## Cu (space group Fm-3m), at 3 GPa
DFT-PBE results
near-Fermi-level density of states (DOS, window half-width ≈ 0.2 eV): 0.295 states/eV per atom
average vF: 10.96 10⁵ m/s
direction-averaged Drude plasma frequency: 9.161 eV
orientationally averaged ρλ figure of merit: 6.454 10⁻¹⁶ Ω m²
experiment: Cu (Fm-3m) at ambient pressure: plasma energy = 9.3 eV (bulk)

## fcc Au
DFT-PBEsol results
near-Fermi-level density of states (DOS, window half-width ≈ 0.2 eV): 0.284 states/eV per atom
average vF: 13.35 10⁵ m/s
Hill-averaged shear modulus GH: 23.78 GPa
Hill Young's modulus EH: 68.26 GPa
elastic stiffness coefficient c11: 193.7 GPa
elastic stiffness coefficient c12: 167.3 GPa
experiment: shear modulus = 27 GPa, Young's modulus = 82.7 GPa (298 K), C11 = 186 GPa (fcc), C12 = 157 GPa (single crystal, 298 K, adiabatic)

## α-Ti
DFT-r2SCAN results
near-Fermi-level density of states (DOS, window half-width ≈ 0.2 eV): 0.903 states/eV per atom
average vF: 2.949 10⁵ m/s

## cubic LuTl3 (space group Pm-3m), same cell size and shape as LuIn3
DFT (LDA) results
remark: doubtful
near-Fermi-level density of states (DOS, window half-width ≈ 0.2 eV): 0.360 states/eV per atom
average vF: 8.681 10⁵ m/s